Crystal  Space group  System  Theory  Remark  Result  observed
Ti4H5  P-42m  -  revTPSS  -  electronic DOS in a window of about ±0.4 eV centered on the Fermi energy 0.527 states/eV per atom  -
ZrTiPt2Si2  Pmn21  Sn substituting for Si (next to 4 Pt, 3 Ti and 2 Zr), 1 in 8  PBEsol  -  substitution energy E$_{sub}$ 1.76 eV  -
face-centered cubic copper(311) surface  -  12.8 Å thin film  LDA  -  WF 4.85 eV  work function = 4.42 eV ((311) face)
AuAlAsBr  Cc  -  r2SCAN+D4  doubtful: it includes the strain energy of another functional's geometry  E$_{form}$ -0.47 eV atom⁻¹  -
wurtzite zinc(II) sulfide  P6$_3$mc  -  HSE06@PBE  -  calculated band gap E$_g$ 3.48 eV  band gap = 3.91 eV (2H, 2 K, gap at Gamma)
BaMnGe(100) surface  P4/nmm  3.9 Å thin film  LDA  doubtful: this method may have relaxed the cell to another structure than the given one  surface energy 1.03 J m-2  -
ordered PtGe$_{0.5}$Si$_{0.5}$(110) surface  P4mm  7.3 Å thin film  PBEsol  -  mean nearest-neighbour distance 2.467 Å; slab thickness between the outermost nuclei 5.092 Å; minimum interatomic distance 2.442 Å  -
anti-CdI2-type disilver fluoride(11$\bar{2}$0) surface  -  4.6 Å thin film  PBE  -  mean nearest-neighbour distance 2.440 Å; slab thickness between the outermost nuclei 3.169 Å; minimum interatomic distance 2.389 Å  -
BeGeAs$_2$(11$\bar{2}$0) surface  R3m  3.9 Å thin film  RPBE  doubtful: it includes the strain energy of another functional's geometry  surface energy 0.43 J m-2  -
InGa3P4  Cm  (010) surface, 7.8 Å film  PBE0@PBE  -  calculated minimum direct band gap 3.078 eV  -
MgZnSSe(11$\bar{2}$0) surface  P3m1  12.1 Å thin film  PBE  -  mean nearest-neighbour distance 2.402 Å; slab thickness between the outermost nuclei 10.84 Å; minimum interatomic distance 2.289 Å  -
molybdenum monophosphide(11$\bar{2}$0) surface  P6$_3$/mmc  12.9 Å thin film  PBE  -  WF 4.52 eV  -
ordered MoS$_{1.5}$Te$_{0.5}$  Cm  sheet, 2L  PBE+D3(BJ)  -  CBM effective mass 0.93 mₑ  -
ordered AlAs$_{0.75}$Sb$_{0.25}$  Cm  -  LAK  -  calculated band gap E$_g$ 1.66 eV  -
W4S5Se3  Pm  V substituting for W (site 3 of 4), 12.5% V  r2SCAN+D3(BJ)  -  lattice parameter a 5.577 Å; b-axis lattice constant 3.222 Å; c 12.58 Å; ⟨d⟩ from the doped site to its 6 NNs 2.401 Å; per-atom volume change ΔV/V$_0$ -0.738 %  -
α-copper indium selenide(110) surface  -  8.3 Å thin film  PBE  -  surface energy 0.31 J m-2  -